Simulation summary

compound & symmetry & method & net magnetic moment [μB per atom] & observed \\
\hline
PbCu₉Cd₃Sb₃S₁₃ & R3 & HSE06 & 0.0 & - \\
Ge₂SiAs₃ & C2/m & r²SCAN+rVV10 & 0.0 & - \\
nitryl fluoride (NO₂F) & Cc & r²SCAN+rVV10 & 0.0 & - \\
In₃Br₄ & Pm3̄m & r²SCAN+rVV10 & 0.0 & - \\
Ca₂LaY₅Te₈ & P4/mmm & r²SCAN+rVV10 & 0.0 & - \\
NaMgBr3 & R-3 & r²SCAN+rVV10 & 0.0 & - \\
potassium germyl (KGeH₃) & Pnma & r2SCAN & 0.0 & - \\
Ca₂WO₅ & Pna2₁ & r²SCAN+U & 0.0 & - \\
InTiS₂ & P6₃/mmc & r2SCAN & 0.0 & - \\
Sc₂NbRu₃ & Cmmm & r2SCAN & 0.0 & - \\
Ba₂In₂BrF₃ & Cmcm & r2SCAN & 0.0 & - \\
Fe₂Pd₆Cu & Fmmm & r2SCAN & 1.0 & - \\
lithium zinc bromide (Li₂ZnBr₄) & Pnma & r²SCAN+rVV10 & 0.0 & - \\
Be3As2 & I-42d & r²SCAN+rVV10 & 0.0 & - \\
NaSrCa₂Nb₄O₁₂ & Pm & r2SCAN & 0.0 & - \\
In₂GeTe₄ & R3̄m & rVV10 & 0.0 & - \\
InMo2Se4 & R-3m & r2SCAN & 0.0 & - \\
molybdenum(III) oxide (Mo₂O₃) & P6₃22 & r²SCAN+U & 0.0 & - \\
K₃LiSi₄ & Pnma & r2SCAN & 0.0 & - \\
cerium oxytelluride (Ce₂O₂Te) & I4/mmm & r2SCAN & 0.4 & - \\
Zr₂O & I4₁/amd & r2SCAN & 0.0 & - \\
TlBi₂ & P6/mmm & r²SCAN+rVV10 & 0.0 & - \\
Mn₈GeSbTe₄ & Cmmm & r2SCAN & 0.0 & - \\
cesium hexafluorostannate (Cs₂SnF₆) & P3̄m1 & r2SCAN & 0.0 & - \\
Sn₂SbTe₂ & R3m & r2SCAN & 0.0 & - \\
MnPtGe & F4̄3m & r2SCAN & 1.2 & MnPtGe (P-62c): saturation moment per atom 1.1 μB (powder, 1.8 K, SQUID magnetometry) \\
TlCuTeS3 & P213 & r²SCAN+rVV10 & 0.0 & - \\
ScHSe & P-6m2 & r2SCAN & 0.0 & - \\
Ba₂LaGaO₅ & P2₁/c & r2SCAN & 0.0 & - \\
Y₂CSe & R3̄m & HSE06 & 0.0 & - \\
Cu₃InS₄ & I4̄2m & r2SCAN & 0.0 & - \\
K₂HfReO₆ & Fm3̄m & r²SCAN+rVV10 & 0.0 & - \\